Relaxed structures from a DFT study of Nb on La's site in LaAlO3 (R-3c)

They can include metastable forms and reference structures, such as a clean host or a free molecule. Learned potentials proposed many of the starting structures, and made any amorphous part.

A periodic cell (Al40La39NbO120, charge -2, atomic moments summing to 1.8 μB), relaxed in r2SCAN:
200
Lattice="-2.6844 -4.6495 13.1107 8.0532 7.7492 8.7405 -13.4219 1.5498 4.3702" pbc="T T T"
O -1.313 2.182 3.201
O -2.842 -0.022 3.298
Nb -0.676 -0.009 3.279
O 1.399 2.493 3.298
Al -8.063 1.556 4.358
Al -2.718 1.601 4.389
O -6.72 0.701 5.405
O -1.339 0.699 5.388
La 0.02 3.046 5.409
O -2.505 3.142 5.412
O 2.867 3.131 5.411
La -2.66 -1.554 5.458
O -9.4 0.916 5.534
O -4.036 0.928 5.538
La -5.387 3.11 5.463
O 1.373 0.929 5.606
Al -5.373 0.002 6.541
Al 0.009 -0.004 6.527
Al 2.676 4.647 6.538
Al -10.781 0.028 6.559
O -6.698 -0.926 7.546
O -1.345 -0.894 7.558
La -8.085 1.55 7.639
O -9.375 3.732 7.555
O -4.015 3.726 7.553
O 1.359 3.727 7.557
La 5.368 6.199 7.615
O -9.376 -0.684 7.668
O -4.02 -0.691 7.674
O -10.903 1.528 7.668
O -5.554 1.516 7.683
La -2.691 1.549 7.656
O -0.199 1.524 7.678
O -6.696 3.959 7.668
O -1.333 3.967 7.677
O 4.044 3.966 7.671
O 2.495 6.171 7.677
Al -8.065 -1.541 8.729
Al -2.692 -1.543 8.728
Al -10.78 3.077 8.709
Al -5.376 3.1 8.729
Al -0.007 3.101 8.719
O -1.359 -2.392 9.777
La -10.794 0.042 9.765
O -7.864 0.036 9.774
La -5.372 0.007 9.823
O -2.518 0.041 9.776
La -0.003 -0.001 9.811
O -9.406 2.246 9.774
O 1.314 2.24 9.785
O -4.047 2.25 9.785
La -8.07 4.643 9.81
La 2.672 4.639 9.807
O -5.19 4.688 9.769
La -2.686 4.657 9.821
O 0.178 4.683 9.773
O -1.364 6.885 9.781
O 4.008 6.883 9.78
O -4.049 -2.178 9.903
O -13.251 -0.037 9.875
O -6.727 2.48 9.912
O -1.367 2.478 9.901
O 1.323 7.128 9.899
O 6.715 7.102 9.919
Al -8.063 1.55 10.909
Al 2.678 1.55 10.913
Al -2.692 1.555 10.917
Al -5.376 6.201 10.916
Al -0.004 6.201 10.909
Al 5.334 6.153 10.879
O -9.395 0.632 11.912
O -4.018 0.635 11.927
O 1.357 0.625 11.922
O -6.699 5.271 11.918
O -1.324 5.276 11.925
O 4.047 5.272 11.919
O -4.025 -3.804 12.043
La -2.688 -1.551 12.011
La -13.432 -1.54 11.998
La -8.072 -1.539 11.996
O -6.704 0.863 12.05
O -1.327 0.865 12.037
La -10.744 3.099 12.004
La -5.38 3.112 12.017
La -0.011 3.1 12.01
O -4.009 5.514 12.036
O 1.367 5.513 12.029
O -5.565 7.72 12.044
La -2.692 7.754 12.008
La 2.656 7.753 12.004
O -10.936 -1.585 12.055
O -5.554 -1.581 12.053
O -0.186 -1.58 12.053
O -12.08 0.869 12.078
O -8.243 3.069 12.05
O -2.869 3.072 12.051
O 2.494 3.068 12.054
O -0.169 7.716 12.05
Al -10.745 0.002 13.093
Al -5.375 0.004 13.101
Al -0.006 -0.002 13.099
Al -8.054 4.651 13.098
Al -2.694 4.655 13.102
Al 2.679 4.656 13.098
O -2.513 -3.013 14.074
O -9.416 -0.863 14.144
O -5.196 1.588 14.15
O 0.183 1.594 14.135
O -7.871 6.224 14.142
O -2.503 6.231 14.148
O 2.871 6.244 14.13
O -3.992 8.427 14.065
O -7.865 -3.07 14.151
La -5.346 -3.089 14.181
O -4.057 -0.848 14.165
La -2.687 1.55 14.196
O -10.555 1.581 14.151
La -8.058 1.551 14.191
La 2.682 1.553 14.19
O -6.747 3.78 14.156
O -1.371 3.79 14.158
O 3.994 3.791 14.159
La -0.018 6.216 14.198
La -5.347 6.262 14.227
O -12.096 -0.629 14.286
O -6.731 -0.621 14.282
O -1.372 -0.6 14.268
O -9.423 4.03 14.275
O -4.058 4.033 14.271
O 1.313 4.039 14.27
Al -2.676 -1.563 15.284
Al -13.429 -1.547 15.289
Al -8.057 -1.547 15.28
Al -5.376 3.113 15.281
Al -0.004 3.105 15.281
O -14.763 -2.469 16.267
O -9.385 -2.472 16.285
O -6.698 2.177 16.299
O -1.322 2.174 16.295
O -3.973 6.768 16.309
O -12.074 -2.248 16.416
O -6.699 -2.234 16.424
La -10.763 -0.008 16.382
O -8.249 -0.033 16.422
La -5.372 0.018 16.371
O -2.885 -0.021 16.416
La -0.003 -0.002 16.378
O -9.383 2.413 16.416
O -4.013 2.418 16.413
O 1.368 2.421 16.4
La -8.062 4.633 16.381
O -5.571 4.622 16.419
O -0.185 4.619 16.424
O 5.191 4.623 16.416
La -2.693 4.65 16.377
La 2.674 4.658 16.373
O -6.684 7.074 16.407
Al -16.097 -3.092 17.485
Al -8.063 1.546 17.47
Al -2.689 1.547 17.471
Al 2.68 1.554 17.463
Al -5.362 6.219 17.47
O -10.559 -1.511 18.509
O -12.106 0.698 18.527
O -6.741 0.687 18.526
O -1.371 0.683 18.523
O -7.887 3.126 18.517
O -2.494 3.127 18.52
O 2.859 3.136 18.508
O -4.061 5.308 18.524
O 1.317 5.345 18.524
La -13.475 -1.584 18.615
O -9.424 0.923 18.642
O -4.06 0.937 18.642
O 1.315 0.933 18.639
La -5.371 3.112 18.561
La 0 3.107 18.553
O -6.747 5.556 18.625
O -1.376 5.586 18.639
Al -2.691 4.656 19.649
Al -10.752 0.001 19.652
Al -5.371 0.004 19.655
Al -8.059 4.649 19.652
Al 2.678 4.651 19.652
La -2.694 1.54 20.733
O -9.377 3.729 20.665
O -4.005 3.715 20.666
O 1.357 3.723 20.66
O -10.915 1.524 20.789
O -5.559 1.518 20.796
La -8.064 1.55 20.752
O -6.692 3.96 20.775
O -1.322 3.972 20.781
Al -5.372 3.103 21.838
Al -0.001 3.105 21.834
O -9.424 2.245 22.896
La -8.051 4.658 22.936
O -5.19 4.684 22.883
La -2.694 4.654 22.922
O -6.739 2.479 23.009

A periodic cell (Al40La39NbO120, charge -1, atomic moments summing to 0.8 μB), relaxed in r2SCAN:
200
Lattice="-2.6844 -4.6495 13.1107 8.0532 7.7492 8.7405 -13.4219 1.5498 4.3702" pbc="T T T"
O -1.234 2.013 3.22
O 1.464 2.486 3.264
O -2.857 -0.051 3.353
Nb -0.719 -0.199 3.594
Al -13.401 1.561 4.436
Al -8.045 1.557 4.378
Al -2.714 1.615 4.388
La 0.034 3.063 5.431
O -2.503 3.182 5.366
O 2.861 3.155 5.404
La -2.639 -1.544 5.461
O -6.745 0.698 5.463
O -1.379 0.756 5.495
O -9.41 0.924 5.518
O -4.076 0.99 5.521
La -5.377 3.124 5.478
O 1.351 0.976 5.598
Al -10.757 0.022 6.571
Al -5.356 0.011 6.554
Al 0.032 0.02 6.564
Al 2.689 4.65 6.552
O -6.644 -0.942 7.588
O -1.259 -0.939 7.599
O -9.324 -0.699 7.642
O -3.96 -0.677 7.649
O -9.307 3.717 7.62
O -3.95 3.695 7.593
O 1.408 3.706 7.601
O -6.629 3.983 7.636
O -1.272 3.956 7.626
O 4.091 3.958 7.635
La 5.369 6.202 7.613
O -10.81 1.507 7.715
La -8.069 1.55 7.651
O -5.529 1.513 7.712
La -2.674 1.549 7.671
O -0.146 1.496 7.738
O 2.53 6.154 7.708
Al -8.044 -1.545 8.741
Al -2.668 -1.547 8.742
Al -10.76 3.083 8.73
Al -5.358 3.103 8.743
Al 0.007 3.102 8.737
O -13.301 0.132 9.658
O -1.378 -2.398 9.837
La -10.758 0.046 9.772
O -7.869 0.049 9.771
La -5.356 0.003 9.834
La 0.012 0 9.842
O -2.507 0.051 9.771
O -4.08 2.233 9.849
La -8.06 4.647 9.823
La 2.676 4.648 9.819
O -5.175 4.699 9.771
La -2.673 4.663 9.839
O 0.164 4.698 9.766
O -1.374 6.897 9.828
O 4.011 6.911 9.808
O -4.06 -2.163 9.9
O -9.429 2.256 9.857
O 1.29 2.256 9.859
O -6.755 2.509 9.888
O -1.398 2.506 9.882
O 1.317 7.133 9.891
O 6.739 7.178 10.039
Al -5.364 -3.098 10.929
Al -8.041 1.552 10.926
Al -2.675 1.553 10.932
Al 2.69 1.555 10.927
Al -5.363 6.203 10.938
Al 0.008 6.201 10.923
Al 5.34 6.164 10.881
O -6.649 5.243 11.949
O 4.057 5.247 11.908
La -13.407 -1.561 12.045
La -2.666 -1.559 12.026
La -8.057 -1.546 12.011
O -9.325 0.606 11.971
O -3.95 0.603 11.989
O 1.414 0.597 11.972
O -12.021 0.811 11.982
O -6.634 0.868 12
O -1.263 0.876 12.002
La -10.718 3.103 12.008
La -5.363 3.11 12.024
La 0.006 3.101 12.023
O -1.284 5.263 11.959
O -3.965 5.523 12.022
O 1.394 5.502 12.008
La 2.667 7.744 12.027
La -2.676 7.757 12.038
O -4.004 -3.819 12.052
O -10.879 -1.612 12.114
O -5.526 -1.588 12.077
O -0.161 -1.592 12.086
O -8.2 3.053 12.095
O -2.844 3.066 12.075
O 2.524 3.051 12.091
O -5.572 7.708 12.106
O -0.136 7.714 12.069
Al -10.727 -0.003 13.106
Al -5.365 0 13.115
Al 0.006 -0.007 13.12
Al -8.036 4.66 13.108
Al -2.678 4.654 13.114
Al 2.693 4.658 13.104
O -2.483 -2.975 14.034
O -7.888 -3.052 14.141
O -10.578 1.607 14.126
O -5.212 1.598 14.144
O 0.19 1.599 14.141
O -7.867 6.267 14.102
O 2.852 6.262 14.122
O -3.986 8.416 14.108
La -10.721 -3.095 14.206
La -5.347 -3.096 14.195
O -9.449 -0.848 14.226
O -6.778 -0.593 14.241
La -2.679 1.542 14.207
La -8.052 1.558 14.201
La 2.694 1.56 14.201
O -6.764 3.802 14.226
O -1.385 3.776 14.203
O 3.998 3.804 14.194
O -2.492 6.227 14.154
La 0.001 6.218 14.211
La -5.332 6.263 14.226
O -4.11 -0.873 14.257
O -12.123 -0.598 14.267
O -1.41 -0.565 14.259
O -4.076 4.049 14.256
O -9.439 4.063 14.265
O 1.307 4.051 14.262
Al -2.668 -1.61 15.308
Al -13.415 -1.546 15.31
Al -8.045 -1.54 15.293
Al -5.359 3.113 15.295
Al 0.012 3.1 15.294
O -14.723 -2.5 16.298
O -9.326 -2.483 16.343
O -1.283 2.142 16.331
O -6.649 2.165 16.342
O -3.935 6.749 16.325
O -12.017 -2.241 16.386
O -6.63 -2.225 16.36
La -10.745 -0.007 16.401
La -5.368 0.035 16.379
La 0.01 -0.009 16.383
O -9.326 2.415 16.37
O -3.963 2.392 16.367
O 1.409 2.428 16.385
La -8.045 4.643 16.39
La -2.668 4.646 16.375
O -0.158 4.606 16.447
La 2.704 4.659 16.378
O -6.679 6.994 16.366
O -2.875 -0.077 16.474
O -8.204 -0.037 16.454
O -5.509 4.592 16.471
O 5.226 4.603 16.464
Al -2.684 1.545 17.483
Al -8.049 1.555 17.484
Al 2.693 1.56 17.474
Al -5.342 6.195 17.471
O -10.557 -1.503 18.521
O 2.862 3.144 18.517
O -7.889 3.15 18.513
O -2.524 3.162 18.498
La -13.467 -1.595 18.645
O -12.141 0.68 18.591
O -6.77 0.705 18.599
O -1.398 0.699 18.588
O -9.454 0.951 18.616
O -4.084 0.978 18.638
O 1.3 0.954 18.629
La -5.364 3.12 18.581
La 0.002 3.111 18.566
O 1.306 5.346 18.569
O -4.068 5.399 18.608
O -6.715 5.572 18.649
O -1.379 5.601 18.636
Al -10.737 0.005 19.668
Al -5.355 0.008 19.664
Al -8.037 4.657 19.672
Al -2.675 4.667 19.666
La -2.68 1.551 20.747
O -9.341 3.72 20.696
O -3.978 3.708 20.689
O 1.378 3.719 20.683
O -10.888 1.522 20.812
O -5.53 1.501 20.839
La -8.047 1.56 20.766
O -6.658 3.945 20.766
O -1.292 3.947 20.751
Al 0.009 3.106 21.843
Al -5.36 3.101 21.859
O -9.437 2.243 22.943
O -5.183 4.704 22.873
O -6.753 2.507 23.022
La -8.044 4.662 22.967

A periodic cell (Al40La39NbO120, charge +1, atomic moments summing to 0.8 μB), relaxed in r2SCAN:
200
Lattice="-2.6844 -4.6495 13.1107 8.0532 7.7492 8.7405 -13.4219 1.5498 4.3702" pbc="T T T"
O -1.317 2.2 3.215
La -5.369 0.023 3.283
O 1.423 2.534 3.301
O -2.879 -0.054 3.359
Al -2.652 1.543 4.357
Al -8.056 1.567 4.367
O -6.767 0.693 5.447
La -5.343 3.106 5.447
La -0.029 3.068 5.402
O -2.565 3.173 5.382
O 2.909 3.158 5.396
La -2.683 -1.487 5.462
O -4.089 0.94 5.51
O -9.464 0.984 5.546
O -1.448 0.775 5.558
O 1.333 1.048 5.624
Al -5.369 0.007 6.545
Al -0.001 0.046 6.483
Al 2.676 4.649 6.54
Nb -13.259 0.904 7.336
O -1.274 -0.996 7.518
O -9.376 3.642 7.549
O -6.684 -0.917 7.568
O -3.983 -0.699 7.648
La -7.999 1.569 7.648
La -2.682 1.562 7.632
O -3.987 3.73 7.585
O 1.382 3.714 7.569
O -1.302 3.949 7.634
La 5.33 6.196 7.594
O -9.398 -0.634 7.691
O -11.216 1.49 7.689
O -5.529 1.518 7.692
O -6.676 3.965 7.65
O 4.072 3.975 7.655
O 2.52 6.154 7.71
O -0.16 1.477 7.757
Al -2.675 -1.557 8.73
Al -8.055 -1.536 8.735
Al -10.808 3.112 8.732
Al -5.362 3.107 8.732
Al 0 3.102 8.724
O -13.252 0.232 9.472
O -2.491 0.041 9.747
O -9.462 2.185 9.748
O -1.378 -2.418 9.82
La -10.734 0.019 9.847
O -7.864 0.028 9.783
La -5.355 -0.008 9.825
La 0.01 0.006 9.811
O -4.077 2.238 9.825
O 1.302 2.275 9.838
La -8.06 4.646 9.815
La -2.674 4.649 9.818
O -5.191 4.69 9.774
O 0.167 4.708 9.752
La 2.676 4.651 9.814
O -1.375 6.913 9.823
O 4.057 6.924 9.789
O -4.048 -2.168 9.92
O -6.761 2.483 9.874
O -1.388 2.508 9.892
O 1.331 7.137 9.905
O 6.822 7.175 10.103
Al -5.372 -3.098 10.931
Al -8.06 1.545 10.905
Al -2.676 1.555 10.909
Al 2.678 1.553 10.91
Al -5.373 6.2 10.909
Al 0.013 6.202 10.915
Al 5.352 6.211 10.931
O -9.356 0.616 11.94
O -3.978 0.609 11.939
O 1.387 0.618 11.95
O -12.055 0.782 11.932
O -6.661 5.255 11.948
O -1.294 5.267 11.942
O 4.098 5.252 11.944
La -8.047 -1.559 12.009
La -2.681 -1.535 12.025
O -6.667 0.874 12.021
O -1.292 0.867 12.006
La -10.762 3.112 11.999
O -8.243 3.066 12.035
La -5.364 3.07 11.988
La 0.006 3.095 12.003
O -3.977 5.525 12.022
O 1.397 5.506 12.014
La -2.659 7.738 11.966
O -4.02 -3.811 12.089
La -13.414 -1.565 12.07
O -10.88 -1.606 12.084
O -5.55 -1.583 12.059
O -0.168 -1.591 12.064
O -2.858 3.065 12.06
O 2.537 3.059 12.073
O -5.565 7.711 12.109
O -0.178 7.711 12.079
Al -2.681 -4.624 13.099
Al -10.74 -0.002 13.09
Al -5.369 -0.004 13.101
Al 0 0.004 13.098
Al -8.064 4.648 13.088
Al -2.672 4.645 13.095
Al 2.699 4.651 13.103
O -7.886 -3.05 14.125
O -10.606 1.604 14.104
O -5.192 1.586 14.138
O 0.166 1.591 14.147
La -5.395 6.102 14.103
O -2.498 6.248 14.145
O 2.846 6.242 14.138
O -7.856 6.269 14.135
La -10.715 -3.094 14.194
O -2.476 -3.064 14.155
O -4.065 -0.875 14.173
O -9.434 -0.832 14.196
O -12.123 -0.615 14.247
O -1.393 -0.609 14.238
La -8.06 1.544 14.18
La -2.686 1.536 14.196
La 2.681 1.557 14.199
O -6.753 3.794 14.176
O -1.389 3.79 14.183
O 3.986 3.8 14.194
La 0.037 6.189 14.179
La -5.336 -3.078 14.257
O -6.75 -0.608 14.26
O -9.427 4.045 14.26
O -4.065 4.037 14.258
O 1.301 4.037 14.251
O -4.115 8.432 14.268
Al -2.681 -1.583 15.313
Al -13.417 -1.548 15.301
Al -8.052 -1.546 15.284
Al -5.374 3.089 15.286
Al 0.001 3.11 15.281
Al -2.621 7.738 15.257
O -4.079 6.88 16.241
O -14.715 -2.514 16.336
O -9.357 -2.487 16.306
O -6.676 2.169 16.306
O -1.311 2.205 16.324
O -6.675 -2.256 16.376
O -12.034 -2.237 16.386
La -10.735 -0.001 16.381
La -5.37 -0.013 16.378
O -2.869 -0.003 16.411
La -0.018 0.015 16.382
O -9.352 2.397 16.364
O -3.991 2.435 16.39
O 1.385 2.438 16.396
La -8.089 4.61 16.372
O -5.553 4.622 16.443
La -2.669 4.607 16.37
O -0.19 4.647 16.41
La 2.686 4.654 16.384
O -6.611 7.112 16.37
O -8.213 -0.044 16.45
O 5.184 4.595 16.462
Al -8.053 1.554 17.469
Al -2.695 1.556 17.471
Al 2.682 1.554 17.468
Al -5.391 6.158 17.498
O -10.545 -1.496 18.497
O 2.879 3.139 18.52
O -7.879 3.175 18.484
O -2.543 3.167 18.496
O 1.314 5.333 18.531
La -13.439 -1.503 18.585
O -12.127 0.689 18.558
O -6.76 0.732 18.577
O -1.39 0.708 18.556
O -9.441 0.963 18.634
O -4.075 0.955 18.629
O 1.301 0.965 18.639
La -5.37 3.081 18.57
La -0.008 3.117 18.563
O -4.06 5.433 18.553
O -1.374 5.581 18.628
O -6.745 5.657 18.649
Al -10.744 -0.003 19.652
Al -5.37 0.007 19.656
Al -8.058 4.666 19.658
Al -2.683 4.662 19.659
La -8.056 1.546 20.746
La -2.681 1.545 20.74
O -9.357 3.697 20.68
O -4.003 3.731 20.667
O 1.358 3.717 20.652
O -10.932 1.499 20.815
O -5.528 1.514 20.817
O -1.313 3.938 20.756
O -6.674 3.96 20.753
Al -5.368 3.102 21.835
Al 0.012 3.11 21.839
O -9.441 2.237 22.93
La -8.059 4.655 22.929
O -5.199 4.691 22.881
O -6.754 2.499 23.011

A periodic cell (Al16La15NbO48, charge -2, atomic moments summing to 1.7 μB), relaxed in r2SCAN with forces of up to 0.14 eV/Å left:
80
Lattice="-5.3688 3.0997 8.7405 -5.3688 -3.0997 -8.7405 0 -6.1993 8.7405" pbc="T T T"
Al -5.368 -3.094 -8.702
Nb -5.054 -2.752 -4.901
Al -5.371 -6.161 -4.401
O -5.296 -4.531 -3.422
O -6.689 -2.28 -3.279
O -3.945 -2.222 -3.135
Al -5.391 -3.12 -2.126
O -6.761 -4.009 -1.229
La -5.359 -6.21 -1.104
O -4.08 -3.944 -1.087
La -8.063 -1.537 -1.101
La -2.67 -1.522 -1.075
O -5.475 -1.653 -0.963
O -5.26 -7.626 0.925
O -2.596 -3.007 0.946
O -6.675 -5.394 1.046
O -7.903 -3.02 0.978
O -9.315 -0.786 0.975
La -5.369 -3.095 1.12
O -3.997 -0.728 1.071
O -3.995 -5.28 1.211
O -1.331 -0.669 1.16
O -6.669 -0.63 1.213
Al -5.376 -6.2 2.164
Al -8.083 -1.535 2.175
Al -2.642 -1.522 2.185
O -6.772 -7.026 3.148
O -9.376 -2.526 3.143
O -4.058 -2.44 3.137
O -4.025 -6.959 3.275
O -5.496 -4.691 3.344
La -8.044 -4.644 3.263
La -2.682 -4.637 3.266
O -1.418 -2.458 3.259
O -6.738 -2.301 3.3
O -8.204 -0.031 3.339
La -5.351 -0.008 3.257
O -2.86 -0.068 3.371
Al -5.366 -3.087 4.365
O -7.982 -6.097 5.335
O -2.512 -6.121 5.339
La -5.378 -6.247 5.401
O -3.983 -3.853 5.415
La -8.089 -1.533 5.414
O -5.215 -1.473 5.354
La -2.63 -1.518 5.396
O -6.646 0.8 5.394
O -9.372 -3.8 5.465
O -6.685 -3.724 5.577
O -1.307 -3.726 5.593
O -3.985 0.914 5.581
Al -2.686 -4.644 6.545
Al -5.361 -0.001 6.54
Al -8.046 -4.633 6.551
O -4.045 -5.577 7.494
O -9.434 -5.532 7.51
O -6.763 -0.894 7.48
O -6.744 -5.478 7.64
La -5.367 -3.093 7.636
O -1.365 -5.438 7.653
O -4.07 -0.792 7.674
O -5.5 1.484 7.722
O -8.143 -3.19 7.777
O -2.825 -3.182 7.755
Al -5.362 -6.186 8.722
Al -8.047 -1.549 8.728
Al -2.695 -1.549 8.733
O -5.242 -4.543 9.684
La -8.115 -4.69 9.847
O -6.665 -2.248 9.816
La -2.632 -4.678 9.852
La -5.37 0.076 9.86
O -3.991 -2.17 9.965
Al -5.359 -3.083 10.906
O -6.725 -3.997 11.853
O -4.06 -3.915 12.01
O -5.468 -1.643 12.154
Al -7.969 -4.607 13.091
Al -2.68 -4.648 13.083
La -5.331 -3.085 14.208

A periodic cell (Al40La39NbO120, charge -2, atomic moments summing to 1.8 μB), relaxed in r2SCAN:
200
Lattice="-2.6844 -4.6495 13.1107 8.0532 7.7492 8.7405 -13.4219 1.5498 4.3702" pbc="T T T"
Al -0.001 -0.004 0.045
O 1.304 2.308 3.309
O -2.903 -0.052 3.355
Nb 0.307 0.218 3.815
Al -2.677 1.548 4.349
Al -8.057 1.553 4.369
La -2.641 -1.531 5.404
O -6.686 0.757 5.424
O -1.311 0.763 5.41
La -0.02 3.106 5.444
O -2.547 3.157 5.396
O 2.84 3.163 5.36
La -5.359 3.099 5.457
O -9.363 0.916 5.591
O -3.997 0.918 5.593
O 1.366 0.893 5.574
Al -5.358 -0.005 6.55
Al -0.025 -0.012 6.612
Al 2.683 4.648 6.553
O -6.724 -0.914 7.526
O -1.369 -0.922 7.526
O -9.41 3.737 7.516
O -4.046 3.74 7.535
O 1.328 3.717 7.521
La -8.041 1.541 7.638
O -4.046 -0.752 7.689
O -9.407 -0.74 7.685
O -10.909 1.504 7.711
O -5.522 1.491 7.732
O -0.162 1.479 7.741
La -2.7 1.558 7.653
O -6.73 3.898 7.686
O -1.361 3.893 7.685
O 4.008 3.882 7.668
O 2.523 6.132 7.738
La 5.378 6.209 7.667
Al -2.689 -1.552 8.735
Al -8.053 -1.546 8.741
Al -10.682 3.128 8.731
Al -5.372 3.103 8.743
Al 0.002 3.1 8.74
O -13.306 0.084 9.716
O -7.892 0.067 9.742
O -2.525 0.066 9.741
O -5.212 4.713 9.746
O 0.167 4.71 9.743
O -1.323 -2.34 9.793
La -10.749 -0.009 9.808
La -5.368 0.001 9.83
O -9.37 2.313 9.787
O -4.005 2.311 9.793
O 1.355 2.297 9.796
La -8.033 4.664 9.833
La -2.681 4.654 9.834
La 2.703 4.659 9.836
O -1.323 6.948 9.791
O 4.042 6.951 9.793
La -0.004 -0.006 9.853
O 1.355 7.12 9.95
O 6.722 7.087 9.925
O -4.013 -2.178 9.955
O -6.69 2.47 9.959
O -1.326 2.473 9.958
Al -5.37 -3.102 10.932
Al -8.054 1.548 10.923
Al 2.682 1.549 10.925
Al -2.687 1.55 10.926
Al -5.366 6.199 10.931
Al -0.001 6.197 10.924
Al 5.407 6.219 10.935
O -9.421 0.633 11.888
O -4.052 0.638 11.887
O 1.324 0.63 11.895
O -6.727 5.276 11.894
O -1.355 5.271 11.893
O 3.999 5.288 11.892
O -4.047 -3.868 12.043
La -8.043 -1.552 12.025
La -2.691 -1.552 12.02
La -10.726 3.105 12.035
La -5.367 3.114 12.033
La 0 3.101 12.022
O -4.037 5.448 12.048
La 2.682 7.749 12.016
La -2.696 7.752 12.02
O -10.895 -1.615 12.112
O -5.521 -1.616 12.111
O -0.157 -1.609 12.105
O -12.112 0.782 12.051
O -6.732 0.791 12.053
O -1.361 0.794 12.056
O -8.21 3.034 12.105
O -2.844 3.037 12.105
O 2.524 3.039 12.102
O 1.322 5.444 12.052
O -5.528 7.688 12.089
O -0.162 7.686 12.103
Al -10.74 -0.002 13.106
Al -5.37 -0.003 13.111
Al 0.002 -0.007 13.116
Al -8.05 4.652 13.11
Al -2.689 4.651 13.113
Al 2.689 4.655 13.11
O -7.888 -3.037 14.114
O -2.552 -2.99 14.052
O -10.584 1.611 14.11
O -5.218 1.623 14.106
O 0.158 1.613 14.116
O -7.92 6.259 14.099
O -2.503 6.253 14.115
O 2.849 6.26 14.117
O -3.955 8.474 14.086
La -5.31 -3.141 14.243
O -9.375 -0.793 14.162
O -3.998 -0.757 14.161
La -8.048 1.547 14.205
La -2.684 1.544 14.205
La 2.687 1.551 14.196
O -1.325 3.848 14.166
O -6.702 3.858 14.174
O 4.045 3.856 14.167
La -0.003 6.205 14.204
La -5.378 6.272 14.24
O -12.063 -0.633 14.328
O -6.696 -0.621 14.33
O -1.314 -0.633 14.337
O -9.391 4.011 14.309
O -4.016 4.025 14.321
O 1.359 4.021 14.319
Al -13.426 -1.55 15.301
Al -8.05 -1.553 15.293
Al -2.699 -1.565 15.29
Al -5.369 3.106 15.293
Al 0.004 3.107 15.294
Al -2.706 7.751 15.29
O -14.788 -2.461 16.258
O -9.423 -2.465 16.259
O -4.104 -2.36 16.266
O -6.73 2.18 16.263
O -1.349 2.19 16.273
O -4.005 6.77 16.266
O -12.103 -2.306 16.428
O -6.756 -2.3 16.442
La -10.746 -0.01 16.398
La -5.362 -0.011 16.39
La -0.001 0.022 16.38
O -9.419 2.337 16.418
O -4.037 2.336 16.412
O 1.329 2.346 16.417
La -8.053 4.66 16.378
La -2.691 4.651 16.379
La 2.695 4.659 16.385
O -6.782 6.885 16.412
O -8.22 -0.061 16.475
O -2.812 -0.051 16.47
O -5.515 4.564 16.495
O -0.153 4.594 16.474
O 5.21 4.582 16.483
Al -8.053 1.551 17.477
Al -2.681 1.554 17.479
Al 2.685 1.552 17.48
Al -5.374 6.214 17.456
O -10.567 -1.487 18.485
O -12.056 0.76 18.536
O -6.698 0.757 18.541
O -1.325 0.762 18.544
O -7.897 3.165 18.482
O -2.535 3.165 18.486
O 2.84 3.166 18.476
O 1.359 5.409 18.542
La -13.478 -1.588 18.592
La -5.37 3.102 18.565
La 0.007 3.101 18.571
O -4.018 5.421 18.554
O -9.377 0.924 18.697
O -4.009 0.911 18.687
O 1.354 0.921 18.69
O -6.687 5.564 18.704
O -1.328 5.57 18.692
Al -10.739 0 19.66
Al -5.372 0.003 19.666
Al -8.053 4.655 19.666
Al -2.686 4.654 19.667
O -9.41 3.727 20.633
O -4.042 3.729 20.639
O 1.319 3.726 20.626
O -10.895 1.49 20.844
O -5.525 1.486 20.843
La -2.684 1.546 20.761
La -8.054 1.556 20.76
O -6.725 3.892 20.791
O -1.357 3.895 20.79
La -5.374 6.179 20.76
Al -5.37 3.095 21.85
Al 0.007 3.103 21.852
O -9.379 2.305 22.907
La -2.683 4.648 22.942
O -5.21 4.711 22.853
La -8.055 4.648 22.958
O -6.696 2.465 23.057

A periodic cell (Al16La15NbO48, charge +1, atomic moments summing to 0.8 μB), relaxed in r2SCAN with forces of up to 0.16 eV/Å left:
80
Lattice="-5.3688 3.0997 8.7405 -5.3688 -3.0997 -8.7405 0 -6.1993 8.7405" pbc="T T T"
Nb -5.361 -2.99 -4.914
O -5.136 -4.463 -3.435
O -4.261 -2.109 -3.382
O -6.825 -2.57 -3.272
Al -5.388 -3.094 -2.076
La -5.348 -6.249 -1.067
O -6.575 -4.103 -1.069
O -3.906 -3.697 -1.135
O -5.572 -1.566 -1.056
La -8.095 -1.55 -1.076
La -2.653 -1.521 -1.072
Al -8.046 -4.668 0.018
Al -2.676 -4.643 0.007
Al -10.734 -0.006 0.005
Al -5.378 0 0.021
O -5.169 -7.713 0.994
O -9.432 -0.97 0.954
O -1.471 -0.622 0.991
O -4.143 -5.231 1.066
O -7.832 -3.1 1.062
La -5.368 -3.091 1.135
O -2.486 -3.097 1.137
O -4.119 -0.933 1.095
O -6.839 -5.645 1.214
O -6.802 -0.581 1.186
Al -5.315 -6.247 2.172
Al -8.122 -1.555 2.18
Al -2.635 -1.508 2.189
O -3.852 -6.779 3.204
O -9.285 -2.597 3.214
O -5.55 -4.718 3.33
La -2.691 -4.658 3.255
La -8.059 -4.62 3.252
O -3.915 -2.489 3.294
O -6.644 -2.168 3.302
O -1.113 -1.94 3.271
O -8.586 -0.059 3.316
La -5.338 -0.021 3.264
O -2.921 0 3.271
O -6.371 -7.496 3.365
Al -2.698 -7.733 4.337
Al -10.721 -3.073 4.319
Al -5.367 -3.103 4.386
Al -2.709 1.508 4.376
O -7.843 -6.205 5.391
O -2.529 -6.192 5.436
O -1.416 -3.645 5.436
O -6.879 0.59 5.433
O -4.138 0.936 5.448
La -5.373 -6.1 5.521
O -4.1 -3.986 5.49
O -9.484 -3.949 5.471
O -6.774 -3.744 5.488
La -8.003 -1.59 5.478
La -2.729 -1.585 5.471
O -5.226 -1.544 5.463
Al -8.054 -4.65 6.549
Al -5.384 -0.002 6.548
Al -2.676 -4.637 6.551
O -9.324 -5.583 7.571
O -3.948 -5.583 7.637
O -1.246 -5.284 7.586
O -3.921 -0.639 7.622
O -5.555 1.547 7.597
O -6.646 -5.314 7.653
O -8.21 -3.107 7.66
La -5.363 -3.086 7.704
O -2.83 -3.121 7.683
O -6.621 -0.918 7.66
La -8.077 -4.674 9.822
La -2.673 -4.693 9.818
O -5.175 -4.635 9.809
O -4.136 -2.137 9.83
La -5.368 0.047 9.837
O -6.819 -2.491 9.851
Al -5.364 -3.105 10.911
O -6.603 -4.113 12.001
O -3.86 -3.717 11.972
O -5.582 -1.565 12.035
La -5.377 -3.09 14.199
